* VOF₂ (space group Cmcm): r2SCAN+U+rVV10 net magnetic moment μ 0.00 μB per atom
* HfNbO₄ (space group Cmmm): r2SCAN+rVV10 enthalpy of formation -3.25 eV/atom
* W₅MoO₁₂ (space group P2₁2₁2₁): r2SCAN+U bulk modulus 237 GPa
* HgGaAlSiAs4 (space group Pc): Boltzmann equation in the hybrid HSE06 coherence (tunnelling) conductivity normalised to total κL at room temperature (HSE06 + BTE) 1.33 %, κL,max/κL,min at room temperature (HSE06, BTE) 1.32, smallest principal value of the HSE06 BTE lattice thermal conductivity tensor at room temperature 5.56 W/m-K, phonon ⟨Γ/ω⟩ at room temperature (HSE06, BTE) 0.84 %, orientationally averaged κph at room temperature from the BTE with HSE06 force constants 6.35 W/m-K, HSE06 mean lattice thermal conductivity κ_lat at room temperature including boundary scattering in 50 nm grains 1.9 W/m-K
* Cs₂HfO₃ (space group Cmcm): r2SCAN average volume per atom 21.5 A^3/atom
* LaCuOS (space group P4/nmm), bands: hse06, direction: fastest, kelvin: 300, field: 100, length: 50, mass: 0.2: ensemble Monte Carlo (on r2SCAN's valleys corrected by HSE06, with an input set by hand) (remark: with an input chosen by hand) average electron velocity over the first 50 nm at 100 kV/cm 1.30 10⁷ cm/s, Monte Carlo electron mobility along the field 200 cm²/Vs
* Ag₂ZnSiTe₄ (space group Pc), temperature: 600, bands: hse06, carriers: electrons, doping: 19: perturbation theory (r2SCAN) electronic dielectric constant supplied to AMSET 8.8
* ZnTiN₂ (space group P3m1): r2SCANh net magnetic moment μ 0.00 μB per atom
* Nb₂VO₄ (space group Pnnm): r2SCAN+U average volume per atom 11.5 A^3/atom
* AgGaSnSiP₄ (space group I-4): r2SCAN D_calc 4.34 g/cm^3, atomization energy per atom 3.57 eV/atom
* half-Heusler ZrRuTe(110) slab: r2SCAN γ_surf 1.40 J/m^2
* SrMnVO5 (space group Pbam): r2SCAN calculated smallest direct band-gap energy Eg,dir 1.43 eV, calculated electronic band gap Eg with SOC included 1.41 eV
* Zn₃TeO₆(01-12) slab (space group R-3): r2SCAN γ_surf 0.99 J/m^2
* Na₆Ti₇O₁₄ (space group R-3): r2SCAN D_calc 3.93 g/cm^3, energy relative to competing phases -5 meV/atom, atomization energy per atom 5.73 eV/atom
* CsTa₃O₈(10-11) slab (space group R-3m): r2SCAN (remark: perhaps lowered by a distortion) γ_surf 0.71 J/m^2
* TlIn₃S₃ (space group Pnnm): r2SCAN enthalpy of formation -0.63 eV/atom
* Ca₂ZrN₂ (space group R-3m): r2SCAN+rVV10 reflectance contrast between polarisations at 1064 nm 55 points
* Zr₃N₄(010) slab (space group Cmmm): r2SCAN vacuum work function 4.64 eV
* Mg2RhSb (space group Fm-3m): r2SCAN D_calc 6.21 g/cm^3, atomization energy per atom 3.08 eV/atom, electronic density of states at the Fermi level N(EF) 0.356 per eV per atom
* BeTe (space group P63mc): r2SCAN+rVV10 phononic thermal conductivity κph parallel to the crystallographic a axis at room temperature from the BTE at the r2SCAN level 62.94 W/m-K, b-axis lattice thermal conductivity at room temperature from the Boltzmann transport equation with r2SCAN 62.94 W/m-K, κph ∥ c (300 K, BTE, r2SCAN) 47.22 W/m-K, Λ at κ_cum/κL = 0.5 (r2SCAN phonon BTE, 300 K) 147.3 nm, average LTC at room temperature excluding isotope scattering, from r2SCAN Boltzmann transport calculations 110.43 W/m-K, fractional four-phonon contribution to the inverse lifetime of heat-carrying phonons at room temperature from Boltzmann transport theory at the r2SCAN level 10.3 %
* Zr₃Ag(311) slab (space group Pm-3m): r2SCAN+rVV10 vacuum work function 3.80 eV
* Ba₂ZnN₂ (space group I4/mmm): Boltzmann equation in r2SCAN r2SCAN BTE coherent share of κ_lat at room temperature 6.48 %, highest-to-lowest directional ratio of lattice thermal conductivity κl at room temperature obtained by solving the BTE with r2SCAN force constants 1.23, κ_lat along the lowest-conductivity axis (T = 300 K, BTE, r²SCAN) 2.65 W/m-K, ⟨Γ/ω⟩ (phonon BTE, r2SCAN, 300 K) 4.32 %, r2SCAN BTE lattice thermal conductivity at room temperature, averaged over x, y and z 2.86 W/m-K
* ZrNb₁₃N (space group P4/mmm): r2SCAN calculated E_gap 0.00 eV
* NaNbO₃ (space group Cmc2₁): r2SCANh electronic dielectric constant 4.22, lowest zone-center optical phonon frequency -94 cm-1, wavenumber of the highest vibrational mode at the Brillouin zone center with TO–LO splitting 872 cm-1
* Nb₂CN(10-14) slab (space group R-3m): r2SCAN vacuum work function 3.29 eV
* Nd₃AlSe₆ (space group Cmc2₁): HSEsol D_calc 5.69 g/cm^3, energy relative to competing phases 18 meV/atom
* CuHgZnInTe4 (space group I-4), temperature: 300: r2SCAN lattice contribution to the thermal conductivity at room temperature, maximized over direction (Boltzmann equation, r2SCAN functional) 2.55 W/m-K, average LTC at room temperature excluding isotope scattering, from r2SCAN Boltzmann transport calculations 2.46 W/m-K, fractional four-phonon contribution to the inverse lifetime of heat-carrying phonons at room temperature from Boltzmann transport theory at the r2SCAN level 21.5 %, Λ at κ_cum/κL = 0.5 (r2SCAN phonon BTE, 300 K) 102.3 nm, phononic thermal conductivity κph parallel to the crystallographic a axis at room temperature from the BTE at the r2SCAN level 2.55 W/m-K, b-axis lattice thermal conductivity at room temperature from the Boltzmann transport equation with r2SCAN 2.55 W/m-K
* YInO₃ (space group P6₃cm): r2SCAN enthalpy of formation -2.86 eV/atom
* HfO₂ (space group Pnma): HSE06 calculated E_gap 6.44 eV [experiment: HfO2 (phase not stated): band gap 6.0 eV]
* CaTiO₃ (space group R3c): r2SCAN average volume per atom 11.3 A^3/atom [experiment: CaTiO3 (Pnma): volume 11.17 Å³/atom (298 K, diffraction)]
* TlCu₃S₂ (space group P2₁/c): HSE06 calculated smallest direct band-gap energy Eg,dir 1.43 eV
* PON (space group Cc): HSE06 calculated smallest direct band-gap energy Eg,dir 7.01 eV